Calculations on CdAgCa2 (#123) with PBEsol yield a bulk modulus B_0 of 39 GPa.

With r2SCAN+D3(BJ)-ATM, we obtain for Ag2TeI4 (#87) (+1.6% biaxial strain in the (100) plane) a strain-induced change in total energy of 1.822 meV atom⁻¹ and a ⟨σ_∥⟩ (tension positive) of 0.497 GPa.

With rev-vdW-DF2, we obtain for sulfur (S) (#67) (at 2 GPa) a volume of 21.8 Å³ per atom. In the lab, S (Fddd) at ambient pressure shows a volume of 25.32 Å³/atom (diffraction).

With optB88-vdW, we obtain for Cd2MgS3 (#156) (-3% biaxial strain in the (0001) plane) a calculated energy band gap of 1.32 eV.

With r2SCAN+D3(BJ), we obtain for InSbS3 (Cmc21) (+2.4% uniaxial strain along [010]) a cell parameter a of 3.769 Å, a length of lattice vector b of 19.48 Å, a c-axis lattice parameter of 6.594 Å, a mass per unit volume of 4.567 g/cm^3, an average nearest-neighbor distance ⟨d_NN⟩ of 2.582 Å and a distance from sulfur to the closest atom in its first coordination shell of 2.548 Å.

Calculations on Ta2KCsO6 (#225) with SevenNet-0 (machine-learned potential) yield a heat of formation of -2.55 eV atom⁻¹.

Calculations on lanthanum fluorosulfide (LaSF) (#62) with r²SCAN yield a minimum optical phonon frequency ω_min at the Γ point (imaginary modes negative) of 46.75 cm-1, a directionally averaged lattice thermal conductivity κ_L at 300 K of 5.359 W/m·K and a κ_l,avg (300 K, no isotope scattering) of 5.364 W/m·K.

Calculations on SnK2Br4 (#12) with rev-vdW-DF2 (remark: doubtful: it relaxed to a cell whose proportions differ from the given one's by over 8%) yield a conduction-band effective mass of 0.58 m_0.

With PET-OMAD-S (machine-learned potential), we obtain for RuHfC (#189) a heat of formation of -0.37 eV atom⁻¹.

Calculations on Al2PtNi (#123) (+1.6% uniaxial strain along [001]) with HSE06 yield a volume of 13.2 Å³ per atom.

Calculations on tetragonal yttrium dicarbide (#139) (+2% biaxial strain in the (001) plane) with r²SCAN yield a minimum optical phonon frequency ω_min at the Γ point (imaginary modes negative) of 294.7 cm-1.

Calculations on GaIn6As3Sb4 (#8) (at 4 GPa) with vdW-DF yield a calculated energy band gap of 0.00 eV.

With r²SCAN, we obtain for Al4GaP2As3 (#119) (+1.5% uniaxial strain along [110]) (remark: without LO-TO splitting) a highest phonon wavenumber at q = 0 (without LO–TO splitting) of 436 cm-1.

Calculations on niobium monoxide (NbO) (#129) (on the lattice of VO) with WC yield a calculated energy band gap of 0.00 eV. As measured, unstrained NbO (Pm-3m) has a band gap of 0 eV (a metal, no gap).

With HSE06, we obtain for ZrTiC (C2/m) a heat of formation of -0.74 eV atom⁻¹.

Calculations on NiCo2Si3P6 (#5) (+1.2% biaxial strain in the (010) plane) with HSE06 (remark: doubtful) yield a calculated E_g (direct) of 0.508 eV.